DFT results

When rhombohedral InBr3 [R-3] is calculated with r2SCAN+rVV10, the cell volume per atom is 31 A^3/atom. When InBr3 (C2/m) is measured, the volume is 30.33 Å³/atom (diffraction).
We ran HSE on the monoclinic Sr5CaTe6(10-1) surface [C2/m] (Sr5CaTe6-terminated, with Sr5CaTe6 beneath, from the bulk band edges) and found that its EA is 2.5 eV.
When the (001) surface of Dy2Co(SO4)2(TeO3)2 [P-1] (ending in half a plane of Co over O) is calculated with r2SCAN+U (remark: 4f levels left out), the lowest empty surface level below the bottom of the conduction band is 0.97 eV and the isotropic part of the surface stress tensor (positive for tension) is -0.1 N/m.
When a neutral N monovacancy (V(N)) in triclinic C12H8CdN8S2 [P-1] (2i, frac. coords. 0.19 0.25 0.61, μ_N at the N-rich limit) is calculated with r2SCAN+rVV10, the E_f (unrelaxed) is 8.38 eV and the change in total magnetic moment is 1 μB.
When the orthorhombic BaMgF4(001) surface [Cmcm] (terminated by a half-occupied layer of F, with BaMgF beneath, from the bulk band edges) is calculated with HSE, the IP is 9.7 eV.
When an O monovacancy (V(O)) in monoclinic Sr9Cu2Zn4O14 [C2/m] (lattice site 4i, frac. coords [0.08, 0, 0.59]) is calculated with r2SCAN with HSE06 band edges, the full width at half maximum of the emission band at room temperature for electron capture at charge +2 is 0.53 eV.
We ran r²SCAN on Fe interstitial migration in 3C-SiC (charge state +2) (remark: At the highest saddle the closed shell isn't the lowest electronic state; If the spin changes on the way, to 4 unpaired electrons, the barrier in r2SCAN could be as low as 2.76 eV; If the spin changes on the way, to 4 unpaired electrons, the barrier in HSE06 could be as low as 2.55 eV; If the spin changes on the way, to 2 unpaired electrons, the barrier in r2SCAN in the smaller cell could be as low as 2.86 eV; this method missed its lab check) and found that its ΔE_m for three-dimensional migration is 3.44 eV.
When a Cu-on-Y antisite defect (Cu(Y)) in hexagonal Y3CuGeSe7 [P6_3] is calculated with r2SCAN with HSE06 band edges (remark: further charges may be stable), the no. of unpaired electrons for defect charge 0 is 0.00, the no. of unpaired electrons for defect charge -1 is 1 and the no. of unpaired electrons for defect charge -2 is 0.00.
We ran r²SCAN on a neutral vanadium monovacancy (v(V)) in monoclinic V6CS2 [C2/m] (4i, frac. coords. 0.35 0 0.57, μ_V at the V-rich limit) and found that its defect formation energy is 1.6 eV.
We ran r2SCAN+rVV10 on Sr6GaN [C2/m] and found that its monolayer thickness t (top to bottom atomic plane) is 3.70 angstrom, its bulk interlayer spacing is 5.98 angstrom and its nearest atom-pair distance across the interlayer gap is 4.11 angstrom.
We ran HSE on the monoclinic Cs3NpO2Cl4(100) surface [C2/c] (terminated by a half-occupied layer of Cs, with Cl beneath, from the bulk band edges) and found that its IP is 5.2 eV.
When the 3R-AgAlO2(01-12) surface (O-terminated, with AgAl beneath) is calculated with r²SCAN, the energy of occupied surface states above the valence band maximum is 0.32 eV and the isotropic part of the surface stress tensor (positive for tension) is 1.5 N/m.
We ran r2SCAN+U on a disordered solid solution of LaTi0.375Sc0.625O3 [Pnma] and found that its average magnitude of the local Ti spin moment (atomic spheres) is 0.66 μB.
When a F-for-O substitution (F(O)) in monoclinic BaTi5O11 [P2_1/c] (at (0.21, 0.57, 0.67) on a 4e lattice site) is calculated with HSE (remark: further charges may be stable), the photoluminescence linewidth at room temperature for recombination of a valence-band hole with the defect in charge state 0 is 0.75 eV.
We ran r²SCAN on the tetragonal BaPtGe3(001) surface [I4mm] (Ba-terminated, with Ge beneath) and found that its work function Φ is 2.1 eV.
We ran r²SCAN on the (11-1) surface of Cd2Ge2AsP3 [C2] (ending in CdP over Ge, from the bulk band edges) and found that its EA is 4.2 eV.